γ-Bi2WO6 by rVV10 => calculated min. direct gap 2.10 eV
orthorhombic BiMn2O5 (Pbam) by r2SCANh => calculated min. direct gap 2.69 eV [experimental value: band gap 1.2 eV (approximate value)]
cubic MgO (Fm-3m), single point on the r2SCAN geometry by evGW0 => calculated min. direct gap 8.43 eV [experimental value: band gap 7.7 eV (direct, optical)]
monoclinic LiN3 (C2/m) by r²SCAN => calculated min. direct gap 4.65 eV
tetragonal KN3 by r2SCANh => calculated min. direct gap 5.45 eV
tetragonal Ru2Ge3, single point on the r2SCAN geometry by DD-RSH-CAM with spin-orbit coupling => calculated min. direct gap 0.54 eV [experimental value: band gap 0.34 eV (tetragonal high-temperature phase, high-temperature phase, gap derived from resistivity, resistivity vs temperature)]
tetragonal Cd12Ge17B8O58 (P-4) by GGA-PBE => calculated min. direct gap 2.08 eV
wurtzite BeO by PBE0 => calculated min. direct gap 10.39 eV [experimental value: band gap 10.5 eV (300 K, average over anisotropy)]
triclinic AgPd(IO3)3 (P-1), single point on the r2SCAN geometry by CAM-B3LYP => calculated min. direct gap 6.62 eV
hexagonal InGaO3 (P63/mmc) by HSE06+D3 => calculated min. direct gap 3.71 eV [experimental value: InGaO3 (β-Ga2O3 type, C2/m): band gap 3.3 eV (approximate)]
gamma-Ag2WO4 (Fd-3m) by SCAN => calculated min. direct gap 2.01 eV [experimental value: band gap 3.21 eV (powder, diffuse reflectance)]
Li2In2SiS6 (Cc), on the r2SCAN structure by QSGW => calculated min. direct gap 4.48 eV [experimental value: band gap 3.61 eV (powder)]